Simulation summary

Calculations on CrSe [Cmcm] with GGA-PBEsol yield a magnetization M of 1.7 Bohr magnetons per atom.

With r²SCAN, we obtain for Fe7Ir3Ni3Pd [No. 99] a magnetization M of 1.8 Bohr magnetons per atom.

Calculations on Br6GeMn2 [No. 162] (P-31m order with 67% unlike pairs) with LDA yield a magnetization M of 1.1 Bohr magnetons per atom.

Calculations on IrNi2W [No. 139] (on the lattice of WCoNi2) with LDA yield a magnetization M of 0.0 Bohr magnetons per atom.

With WC, we obtain for Co4PtAl3 [P4mm] a magnetization M of 0.6 Bohr magnetons per atom.

Calculations on double perovskite Ba2FeMoO6 [Fm-3m] with mBEEF yield a magnetization M of 0.4 Bohr magnetons per atom. Experiment gives it a saturation moment per atom of 0.37 μB (polycrystal, 8 K, SQUID magnetometry).

Calculations on Fe3Ir4Si [I4/mmm] with HISS yield a magnetization M of 0.0 Bohr magnetons per atom.

Calculations on GaLa2NiO6 [No. 12] (spins alternating (010) planes) with r²SCAN yield a magnetization M of 0.0 Bohr magnetons per atom.

Calculations on B2Fe2Ni [No. 127] with EV93 yield a magnetization M of 0.8 Bohr magnetons per atom.

Calculations on Au2Ge2Np [No. 139] (+0.75% uniaxial strain along [100]) with HSE (remark: not the ground state; doubtful: the cells may be in different spin or electronic states, so their differences needn't come from the stated change) yield a magnetization M of 0.8 Bohr magnetons per atom.

With rVV10, we obtain for HfPt2Se8V [No. 10] (spins ferromagnetic) a magnetization M of 0.1 Bohr magnetons per atom.

Calculations on V2Zr2Se7Te [Pm] with vdW-DF yield a magnetization M of 0.2 Bohr magnetons per atom.